DFT results

Al9Sr5 (R-3m)
functional: PBE
cell length a: 5.866 Å
unit-cell parameter c: 35.72 Å
experimental value: a = 5.881, c = 35.71 Å (diffraction)

Al4CuTi (I4/mmm)
functional: PBEsol
cell length a: 6.327 Å
unit-cell parameter c: 5.481 Å

ZrHf6C4N3 (R3m), B substitutional on C (site 1 of 4), 25% B doping
functional: PBEsol
cell length a: 3.241 Å
unit-cell parameter c: 56.00 Å
average bond length at the dopant site (6 nearest neighbors): 2.361 Å
relative change in volume per atom: 1.459 %

W2S3Se (P3m1), P substitutional on S (site 3 of 3), 1/12 substitution
functional: PBE+D3(BJ)
cell length a: 3.196 Å
unit-cell parameter c: 12.11 Å
average bond length at the dopant site (3 nearest neighbors): 2.425 Å
relative change in volume per atom: -0.772 %

KY2CuS4 (Cmcm), Cl substituting for S (next to 4 Y), 1 in 16
functional: PBEsol
cell length a: 3.901 Å
cell parameter along the b axis: 13.25 Å
unit-cell parameter c: 13.53 Å
average bond length at the dopant site (4 nearest neighbors): 2.862 Å
relative change in volume per atom: -0.385 %

rutile HfO2, N substitutional on O, 1/16 substitution
functional: PBE
cell length a: 4.897 Å
unit-cell parameter c: 3.243 Å
average bond length at the dopant site (3 nearest neighbors): 2.155 Å
relative change in volume per atom: 0.825 %

defect chalcopyrite Ga2HgSe4, Sb substitutional on Se, 1/20 substitution
functional: r2SCAN
cell length a: 5.833 Å
unit-cell parameter c: 10.91 Å
average bond length at the dopant site (3 nearest neighbors): 2.646 Å
relative change in volume per atom: 1.359 %

tetragonal VIr
functional: PBEsol
cell length a: 2.720 Å
unit-cell parameter c: 3.639 Å
mass density: 14.99 g/cm^3
average nearest-neighbor distance: 2.648 Å
shortest interatomic distance: 2.648 Å
experimental value: a = 2.748, c = 3.651 Å (diffraction)

CdMgSe2 (P3m1)
functional: r2SCAN
cell length a: 4.281 Å
unit-cell parameter c: 6.950 Å

Ge5Si (Imm2), under -0.75% of biaxial strain in the (001) plane
functional: PBEsol
cell length a: 3.953 Å
cell parameter along the b axis: 11.85 Å
unit-cell parameter c: 5.655 Å

Al2Ga3P4As (Imm2)
functional: PBE
cell length a: 3.929 Å
cell parameter along the b axis: 19.62 Å
unit-cell parameter c: 5.549 Å
mass density: 3.587 g/cm^3
average nearest-neighbor distance: 2.393 Å
shortest interatomic distance: 2.385 Å

Mg2SnGeO6 (R3)
functional: PBEsol
cell length a: 5.132 Å
unit-cell parameter c: 13.64 Å
mass density: 5.378 g/cm^3
average nearest-neighbor distance: 1.955 Å
average nearest-neighbor distance around Mg (CN = 6): 2.089 Å